DFT results

Calculations on a thin film exposing the (10-10) face of Ti2Sn (thickness ~8 Å, Pb replacing the outermost Sn atoms) with PBEsol yield a work function φ of 4.17 eV. With mBEEF, we obtain for the Sc3S2 (0001) surface (No. 167) (8.8 Å thick layer) (remark: doubtful: it includes the strain energy of another functional's geometry) a γ_surf of 1.15 J m⁻². Calculations on BaWFeP2 (No. 119) with PBEsol yield a V/N of 19.2 Å^3/atom. Calculations on a Hf atom occupying a Ta lattice site in Ta2Nb4VN7 (No. 187) (16.7% Hf-doped) with PBEsol yield a calculated energy of the lowest unoccupied state relative to the highest occupied state of 0.000 eV. With OFR2, we obtain for a Sn atom occupying a Si lattice site in Au4Si (No. 20) (substitution level 1/6) a D(E) averaged from about 0.4 eV below to about 0.4 eV above E_F of 0.175 states/eV per atom. With PBEsol, we obtain for CaMg2Tl4Al2 (No. 12) a D(E) averaged from about 0.4 eV below to about 0.4 eV above E_F of 0.406 states/eV per atom. With HSE06, we obtain for a Si atom occupying an Al lattice site in Rh3CuAl2 (No. 123) (substitution level 1/8) a D(E) averaged from about 0.4 eV below to about 0.4 eV above E_F of 0.304 states/eV per atom. With GAM, we obtain for V8In (No. 12) a D(E) averaged from about 0.4 eV below to about 0.4 eV above E_F of 1.343 states/eV per atom. Calculations on CoNiAl6 (No. 160) with PBEsol yield a V/N of 14.3 Å^3/atom. Calculations on a neutral Y vacancy defect (next to 1 Bi, 7 Mg and 6 Y) in Mg5Y6Bi (No. 71) (24-atom supercell) with r2SCAN yield a largest displacement of a host atom of 0.476 Å. Calculations on the Pb3SSe2 (11-20) surface (No. 164) (4.3 Å thick layer) with optB86b-vdW yield an E_vac − E_VBM of 4.88 eV. Calculations on a Sn atom occupying a Ga lattice site (site 1 of 2) in FeIr4ZnGa2 (No. 123) (substitution level 1/8) with PBEsol yield a net spin magnetisation per cell of 17.29 μB and a highest spin magnetic moment among all atomic sites of 3.197 μB. Calculations on the (110) surface of NbW3 (Fm-3m) (6.7 Å film) with HSE06 yield a D(E) averaged from about 0.2 eV below to about 0.2 eV above E_F of 0.807 states/eV per atom. Calculations on the (010) surface of VO2 (P-1) (5.0 Å film) with HSE06 yield a calculated VBM–CBM gap of 1.86 eV. In the lab, bulk VO2 (P-1) shows a band gap of 0.6 eV (infrared micro-reflectance and micro-ellipsometry). Calculations on Au substituting for Ag in Y2AgSn (P4/mmm) (1 in 8) with PBEsol yield a D(E) averaged from about 0.4 eV below to about 0.4 eV above E_F of 0.792 states/eV per atom. With PBEsol, we obtain for Mn5Fe2Ni3 (Cmmm) a unit-cell edge length a of 3.972 Å, a lattice constant b of 19.83 Å, a lattice constant c of 2.876 Å, a density ρ of 8.248 g/cm^3, a mean nearest-neighbour (NN) spacing of 2.422 Å and a shortest interatomic distance of 2.393 Å. With r2SCAN, we obtain for the (11-20) surface of Cu2FeAlO4 (P-3m1) (7.0 Å film) a highest spin magnetic moment among all atomic sites of 3.999 μB. Calculations on the La5NiTe2 (100) surface (No. 55) (8.1 Å thick layer) with HSE06 yield a D(E) averaged from about 0.2 eV below to about 0.2 eV above E_F of 1.058 states/eV per atom. Calculations on Cd4S3Se (No. 160) with HSE06 yield a calculated widest band gap in the vicinity of the Fermi level of 1.647 eV and a calculated energy of the lowest unoccupied state relative to the highest occupied state of 1.647 eV. Calculations on Y3PS2 (No. 164) with PBEsol yield a V/N of 20.9 Å^3/atom. Calculations on the FeAu4 (101) surface (No. 139) (8.4 Å thick layer) with HISS yield a work function φ of 4.92 eV. With r2SCAN+rVV10, we obtain for W6Se3S (No. 38) (remark: doubtful: the cell and its end members may not have kept one structure) a mixing enthalpy with respect to I4/mmm W3S2 and I4/mmm W3Se2 of 34.06 meV per atom. With TASK, we obtain for the MgCdS2 (110) surface (No. 26) (14.1 Å thick layer) a calculated VBM–CBM gap of 3.82 eV. With HSE06, we obtain for a (001) film of YAuSi (about 12 Å thick (on the ordered crystal's own axes)) a D(E) averaged from about 0.2 eV below to about 0.2 eV above E_F of 0.448 states/eV per atom.